DFT results

Crystal, Symmetry, System, Method, Remark, Result, experiment
Ga3N2As, "R3, no. 146", at 3 GPa, WC, -, theoretical band gap 0.00 eV, -
Y2SiGe, Amm2, -, DFT-HSE06, -, density of states within about 0.2 eV of the Fermi level 0.377 states/eV per atom; mean Fermi velocity 6.122 10⁵ m/s, -
Co2RuTa, "I4/mmm, no. 139", -0.8% biaxial strain in the (001) plane, LDA (VWN), -, density of states within about 0.2 eV of the Fermi level 0.845 states/eV per atom; mean Fermi velocity 3.005 10⁵ m/s, -
AgCuO2, P21/c, +3.6% shear strain between [100] and [010], MACE-MPA-0 (machine-learned potential), -, energy relative to the unstrained cell 1.754 meV/atom; shear stress 1.263 GPa, -
ScCuAl4Ge2, R-3m, -, HISS, -, density of states within about 0.2 eV of the Fermi level 0.140 states/eV per atom, -
Sn4CdTe5, P-6m2, -, PET-MAD-S 1.6 (machine-learned potential), without LO-TO splitting, top optical phonon 125 cm-1, -
MnCrW2, "Fm-3m, no. 225", -, rev-vdW-DF2, -, energy of formation 0.06 eV/atom, -
Hf7Ni6, R-3m, -, optPBE-vdW, -, volume 16.3 Å³/atom, -
PtVTi2N, "P4/mmm, no. 123", -, DFT-PBEsol, -, density of states within about 0.2 eV of the Fermi level 0.722 states/eV per atom, -
L10 CoPt, P4/mmm, -, DFT-r2SCAN, -, volume 13.3 Å³/atom, volume 13.34 Å³/atom (diffraction)
HgPbS2, "P21/m, no. 11", -, GLLB-SC, -, hole mass (harmonic mean over directions) 0.891 m_e, -
SnIn3, "P63/mmc, no. 194", -, revTPSS, -, energy of formation -0.02 eV/atom, -
Ni5Ir, "P-62m, no. 189", -, rVV10+SOC, -, net moment 0.55 μB/atom, -
HgZn3MnZr, "R3m, no. 160", "+2.4% uniaxial strain along [0001], other dimensions held", AM05, -, density of states within about 0.2 eV of the Fermi level 0.553 states/eV per atom; spin polarisation near the Fermi level -28.04 %; largest spin moment on one atom 2.614 μB, -
brannerite-type V2ZnO6, "C2/m, no. 12", "+3% biaxial strain in the (010) plane, other dimensions held", PBEsol+DMFT, -, largest lasting moment of a d shell in the paramagnet 0.000 μB; largest instantaneous moment of a d shell 1.468 μB, -
Sn8PdCoLa4, "Cm, no. 8", -, DFT-r2SCAN, -, density of states within about 0.4 eV of the Fermi level 0.526 states/eV per atom, -
ZnGeSi2N4, "I-4, no. 82", -, DFT-r2SCAN, -, volume 11.2 Å³/atom, -
TiRb2Br4I2, "C2/m, no. 12", -, DFT-r2SCAN, doubtful, hole mass (harmonic mean over directions) 1.397 m_e, -
Ti2MgB6, "P6/mmm, no. 191", -, GAM, -, density of states within about 0.2 eV of the Fermi level 0.185 states/eV per atom, -
GaSiO3, P-31m, -, QSGW, -, theoretical band gap 7.35 eV, -
Ni5Pd, "C2/m, no. 12", spins alternating (010) planes, DFT-PBEsol, -, density 9.959 g/cm³; mean distance to the nearest neighbour 2.447 Å, -
IrSr2O4, "P4/mmm, no. 123", -, SevenNet-0 (machine-learned potential), -, shear modulus (Hill average) 23.87 GPa; Young's modulus (Hill average) 62.79 GPa; highest zone-centre vibration of the computed cell 677.8 cm⁻¹; Poisson's ratio (Hill average) 0.315; longitudinal speed of sound in a polycrystal 3.838 km/s; transverse speed of sound in a polycrystal 1.993 km/s, -
1T-PtSe2, P-3m1, +2.25% biaxial strain in the (0001) plane, r2SCAN+D3(BJ), -, "density of states within about 0.2 eV of the Fermi level 0.228 states/eV per atom; mean Fermi velocity 3.994 10⁵ m/s; energy relative to the unstrained cell 11.16 meV/atom; mean in-plane stress, positive in tension 3.870 GPa", -
Cd3STe2, "Imm2, no. 44", -2% biaxial strain in the (001) plane, DFT (LDA), -, mean electron mass 0.06 m_e, -
Ag4PdCa5, "P4/mmm, no. 123", +0.5% uniaxial strain along [100], PET-OMAD-S (machine-learned potential), -, volume 23.5 Å³/atom, -
Ta2FeCu, P4/mmm, -, DFT-PBEsol, -, net moment 0.24 μB/atom, -
SnY3Mg2, "P-3m1, no. 164", on the lattice of Mg2Y3Al, SevenNet-l3i5 (machine-learned potential), -, shear modulus (Hill average) 19.12 GPa; Young's modulus (Hill average) 51.42 GPa; elastic constant C11 91.51 GPa; elastic constant C12 43.14 GPa; elastic constant C13 32.73 GPa; elastic constant C33 96.24 GPa, -
CdPbSeTe, P4/nmm, at 1 GPa, DFT-PBEsol, -, theoretical band gap 0.00 eV, -
Bi3CuAuCo, "P-3m1, no. 164", at 3 GPa, DFT-r2SCAN, -, change in volume -3.104 %, -
Co5Cu3, "Pmm2, no. 25", -, DFT-r2SCAN, -, density of states within about 0.2 eV of the Fermi level 0.601 states/eV per atom; spin polarisation near the Fermi level -53.46 %; largest spin moment on one atom 1.898 μB, -
MgCa2S3, "P-3m1, no. 164", -, WC, -, hole mass (harmonic mean over directions) 0.495 m_e; shear modulus (Hill average) 43.29 GPa; Young's modulus (Hill average) 106.4 GPa; elastic constant C11 119.5 GPa; elastic constant C12 36.39 GPa, -
Au7Al3, C2/m, -, DFT-PBEsol, -, density 14.56 g/cm³; lattice constant a 14.00 Å; lattice constant c 5.640 Å; mean distance from the Au site to its first shell of neighbours 2.935 Å, -